Computed values

compound	space group	case	functional	remark	result	experimental value
Si5C4Ge	I-4	-	PBEsol	-	computed widest gap near the Fermi level 0.815 eV; computed gap between filled and empty levels 0.815 eV	-
BaSi6N8O	Cm	Ga substituting for Si (next to 3 N and 1 O), 1 in 12	HSE06	-	computed widest gap near the Fermi level 4.739 eV; computed gap between filled and empty levels 0.150 eV; net spin moment of the cell 0.999 μB; largest spin moment on one atom 0.194 μB	-
orthorhombic ordered Mg0.5Zn0.5O	Cmmm, no. 65	substitutional aluminum on the zinc site (Al(Zn)), +1.6% biaxial strain in the (001) plane ({001} in the parent tetragonal cell), 1/8 doping	PBE	-	computed widest gap near the Fermi level 1.896 eV; computed gap between filled and empty levels 0.000 eV	Mg0.5Zn0.5O (alloy): band gap 4.5 eV (film)
hexagonal gallium mononitride	-	neutral nitrogen vacancy defect (v(N)), 36 atoms per supercell	PBEsol	-	computed widest gap near the Fermi level 2.158 eV; computed gap between filled and empty levels 0.000 eV	undoped GaN (wurtzite, P63mc): band gap 3.39 eV (298 K)
orthorhombic zirconium(IV) selenide (ZrSe2)	Pca2_1, no. 29	-	r2SCAN+rVV10	-	computed widest gap near the Fermi level 0.781 eV; computed gap between filled and empty levels 0.781 eV	ZrSe2 (P-3m1): band gap 1.12 eV (single crystal, optical absorption)
hexagonal magnesium zirconium oxide (Mg2Zr3O8)	P6_3mc, no. 186	neutral native oxygen interstitial (O(i)), 26 atoms per supercell	PBE	-	computed widest gap near the Fermi level 3.495 eV; computed gap between filled and empty levels 3.495 eV	-
triclinic Te2Se7	P1, no. 1	neutral selenium vacancy defect (v(Se)) (site 5 of 7), 36 atoms per supercell	PBE+D3	-	computed widest gap near the Fermi level 0.460 eV	-
rhombohedral gallium aluminum nitride (Ga5AlN6)	R3, no. 146	-	r2SCAN	-	computed widest gap near the Fermi level 2.715 eV; computed gap between filled and empty levels 2.715 eV	-
trigonal yttrium scandium aluminum nitride (YScAlN3)	P3m1, no. 156	-	HSE06	-	computed widest gap near the Fermi level 1.371 eV; computed gap between filled and empty levels 1.371 eV	-
α-quartz SiO2	P3121	-	B3LYP	-	computed widest gap near the Fermi level 7.778 eV; computed gap between filled and empty levels 7.778 eV	band gap 9.0 eV (quartz, approximate)
defect chalcopyrite CdAl2Te4	I-4, no. 82	substitutional zinc on the aluminum site (Zn(Al)) (site 2 of 2), 1 out of 10	PBE	-	computed widest gap near the Fermi level 1.582 eV; computed gap between filled and empty levels 0.000 eV	-
hexagonal lanthanum sesquioxide (La2O3)	P6/mmm, no. 191	substitutional nitrogen on the oxygen site (N(O)), 1 out of 18	PBE0	doubtful	computed widest gap near the Fermi level 3.138 eV	undoped La2O3 (P-3m1): band gap 6.0 eV
tetragonal strontium titanium trioxide (SrTiO3)	P4/mmm, no. 123	substitutional nitrogen on the oxygen site (N(O)) (site 2 of 2), +1.5% biaxial strain in the (001) plane, 1/18 doping	HSE06	doubtful	computed widest gap near the Fermi level 1.781 eV	undoped SrTiO3 (cubic perovskite): band gap 3.25 eV (indirect)
Sn2ZnO3	-	neutral O vacancy (next to 1 Sn and 3 Zn) in a sheet, 36-atom cell	HSE06	-	computed widest gap near the Fermi level 2.631 eV; computed gap between filled and empty levels 2.631 eV	-
SiGe	Pmma	neutral Si-on-Ge antisite, 32-atom cell	HSE06@PBE	-	computed widest gap near the Fermi level 0.915 eV; computed gap between filled and empty levels 0.915 eV	Si0.5Ge0.5 (alloy, amorphous): optical gap 1.45 eV (film, hydrogenated a-Si,Ge:H, about 50 at.% Ge, glow discharge, Tauc plot)
W2S3Se	P-3m1	-	r2SCAN+rVV10	-	computed widest gap near the Fermi level 0.955 eV; computed gap between filled and empty levels 0.955 eV	-